According to PBEsol, HfSiC<sub>2</sub> (P3m1) has a crystallographic density D<sub>x</sub> of 7.385 g cm⁻³, a mean nearest-neighbour distance of 1.971 angstrom, an a-axis lattice constant of 3.313 angstrom, a lattice constant c of 21.82 angstrom and a mean Hf-site bond distance (CN = 4) of 2.110 angstrom.

According to rev-vdW-DF2, InTlH<sub>2</sub>O<sub>2</sub> (Amm2) has a crystallographic density D<sub>x</sub> of 6.261 g cm⁻³, a mean nearest-neighbour distance of 1.451 angstrom, an a-axis lattice constant of 4.025 angstrom, a lattice parameter b of 3.884 angstrom, a lattice constant c of 11.98 angstrom and an average distance from the Tl site to its first coordination shell of 2.510 angstrom.

According to PBE+D3(BJ), SnSeTe (P3m1) has a crystallographic density D<sub>x</sub> of 6.548 g cm⁻³, a mean nearest-neighbour distance of 2.912 angstrom, an a-axis lattice constant of 3.955 angstrom, a lattice constant c of 24.36 angstrom and a mean Sn-site bond distance (CN = 6) of 2.961 angstrom.

According to PBE, Pb2GeSiO8 (Pmmm) has a crystallographic density D<sub>x</sub> of 7.627 g cm⁻³, a mean nearest-neighbour distance of 1.921 angstrom, an a-axis lattice constant of 3.124 angstrom, a lattice parameter b of 6.608 angstrom, a lattice constant c of 6.782 angstrom and a mean Pb-site bond distance (CN = 6) of 2.175 angstrom.

At the PBEsol level, ZrSiO4 (F-43m) (at 1.5 GPa) shows a crystallographic density D<sub>x</sub> of 2.211 g cm⁻³ and a mean nearest-neighbour distance of 1.670 angstrom. Experiment gives ZrSiO4 (phase not stated) at ambient pressure a density of 4.6 g/cm³ (293 K).

According to PBEsol, Co<sub>3</sub>ScC (Pm-3m) has a crystallographic density D<sub>x</sub> of 7.297 g cm⁻³, a mean nearest-neighbour distance of 2.036 angstrom, an a-axis lattice constant of 3.761 angstrom and a mean Sc-site bond distance (CN = 12) of 2.659 angstrom.

According to PBEsol, HgLiTe (Pnma) has a crystallographic density D<sub>x</sub> of 7.970 g cm⁻³, a mean nearest-neighbour distance of 2.846 angstrom, an a-axis lattice constant of 7.850 angstrom, a lattice parameter b of 4.475 angstrom, a lattice constant c of 7.951 angstrom and a mean Hg-site bond distance (CN = 16) of 3.505 angstrom.

According to PBE, Sc2GaAl3N6 (C2/m) has a crystallographic density D<sub>x</sub> of 4.561 g cm⁻³, a mean nearest-neighbour distance of 2.101 angstrom, an a-axis lattice constant of 9.503 angstrom, a lattice parameter b of 4.329 angstrom, a lattice constant c of 6.033 angstrom and a conventional unit cell angle β of 107.7 degrees.

According to PBE, B2 PtTi has a crystallographic density D<sub>x</sub> of 12.59 g cm⁻³, a mean nearest-neighbour distance of 2.751 angstrom, an a-axis lattice constant of 3.176 angstrom and a mean Pt-site bond distance (CN = 8) of 2.751 angstrom. In experiments on PtTi (Pm-3m), a = 3.192 Å (diffraction).

At the PBE level, GaAl<sub>6</sub>As<sub>6</sub>Bi (R3m) shows a crystallographic density D<sub>x</sub> of 4.253 g cm⁻³, a mean nearest-neighbour distance of 2.499 angstrom, an a-axis lattice constant of 4.121 angstrom, a lattice constant c of 70.88 angstrom and a mean Bi-site bond distance (CN = 4) of 2.679 angstrom.

According to PBE, Bi<sub>2</sub>SnPb (P3m1) has a crystallographic density D<sub>x</sub> of 7.998 g cm⁻³, a mean nearest-neighbour distance of 3.157 angstrom, an a-axis lattice constant of 5.055 angstrom, a lattice constant c of 6.980 angstrom and a mean Sn-site bond distance (CN = 3) of 3.156 angstrom.

At the PBE level, Al<sub>3</sub>InB<sub>2</sub>N<sub>6</sub> (P3m1) shows a crystallographic density D<sub>x</sub> of 4.194 g cm⁻³, a mean nearest-neighbour distance of 1.756 angstrom, an a-axis lattice constant of 3.038 angstrom, a lattice constant c of 14.93 angstrom and a mean In-site bond distance (CN = 4) of 2.088 angstrom.

According to PBEsol, AlGa<sub>2</sub>P<sub>3</sub> (I-4m2) has a crystallographic density D<sub>x</sub> of 3.550 g cm⁻³, a mean nearest-neighbour distance of 2.358 angstrom, an a-axis lattice constant of 3.856 angstrom, a lattice constant c of 16.32 angstrom and a mean P-site bond distance (CN = 4) of 2.359 angstrom.

According to PBE, BaSrMg4P4 (P-3m1, trigonal) has a crystallographic density D<sub>x</sub> of 3.037 g cm⁻³, a mean nearest-neighbour distance of 2.745 angstrom, an a-axis lattice constant of 4.349 angstrom, a lattice constant c of 14.89 angstrom and a mean P-site bond distance (CN = 4) of 2.630 angstrom.

At the PBEsol level, TlSc<sub>3</sub>N (Pm-3m) shows a crystallographic density D<sub>x</sub> of 6.793 g cm⁻³, a mean nearest-neighbour distance of 2.393 angstrom, an a-axis lattice constant of 4.420 angstrom and a mean Tl-site bond distance (CN = 12) of 3.125 angstrom.

At the PBE level, NbTaP<sub>2</sub> (P3m1) shows a crystallographic density D<sub>x</sub> of 7.111 g cm⁻³, a mean nearest-neighbour distance of 2.419 angstrom, an a-axis lattice constant of 3.429 angstrom, a lattice constant c of 7.700 angstrom and a mean P-site bond distance (CN = 4) of 2.437 angstrom.

According to PBEsol, spinel Sc<sub>2</sub>CdS<sub>4</sub> has a crystallographic density D<sub>x</sub> of 3.605 g cm⁻³, a mean nearest-neighbour distance of 2.520 angstrom, an a-axis lattice constant of 10.68 angstrom and a mean Sc-site bond distance (CN = 6) of 2.565 angstrom. In experiments on Sc2CdS4 (Fd-3m), a = 10.733 Å (spinel).

According to PBEsol, NbSc<sub>2</sub>CaO<sub>6</sub> (R32) has a crystallographic density D<sub>x</sub> of 4.367 g cm⁻³, a mean nearest-neighbour distance of 1.985 angstrom, an a-axis lattice constant of 5.580 angstrom, a lattice constant c of 13.49 angstrom and a mean Ca-site bond distance (CN = 3) of 2.200 angstrom.

At the PBE level, Al<sub>2</sub>LuLaO<sub>6</sub> (R32) shows a crystallographic density D<sub>x</sub> of 7.184 g cm⁻³, a mean nearest-neighbour distance of 1.997 angstrom, an a-axis lattice constant of 5.351 angstrom, a lattice constant c of 12.97 angstrom and a mean Lu-site bond distance (CN = 3) of 2.247 angstrom.

At the PBEsol level, Hg<sub>2</sub>SSe (P3m1) shows a crystallographic density D<sub>x</sub> of 7.802 g cm⁻³, a mean nearest-neighbour distance of 2.590 angstrom, an a-axis lattice constant of 4.253 angstrom and a mean Hg-site bond distance (CN = 4) of 2.607 angstrom.

At the r²SCAN+rVV10 level, GaAuO<sub>2</sub> (P4mm) shows a crystallographic density D<sub>x</sub> of 8.957 g cm⁻³, a mean nearest-neighbour distance of 2.121 angstrom, an a-axis lattice constant of 4.210 angstrom, a lattice constant c of 3.125 angstrom and a mean Au-site bond distance (CN = 4) of 2.128 angstrom.

According to r2SCAN, PbRb<sub>2</sub>ClF<sub>6</sub> (Fm-3m) has a crystallographic density D<sub>x</sub> of 4.031 g cm⁻³, a mean nearest-neighbour distance of 2.402 angstrom, an a-axis lattice constant of 9.544 angstrom and a mean Rb-site bond distance (CN = 12) of 3.388 angstrom.

At the PBE level, Al<sub>2</sub>TeO<sub>6</sub> (P-42<sub>1</sub>m) shows a crystallographic density D<sub>x</sub> of 4.956 g cm⁻³, a mean nearest-neighbour distance of 1.889 angstrom, an a-axis lattice constant of 4.551 angstrom and a lattice constant c of 8.983 angstrom.

According to PBEsol, BiZrBaNaO<sub>6</sub> (F-43m) (biaxial ε<sub>∥</sub> = -0.5%, (001) plane) has a crystallographic density D<sub>x</sub> of 6.490 g cm⁻³, a mean nearest-neighbour distance of 2.236 angstrom, a minimum first-shell distance around O of 2.057 angstrom, a maximum first-shell O–neighbour separation r<sub>max</sub> of 2.092 angstrom and a (001) out-of-plane strain of 0.225 %.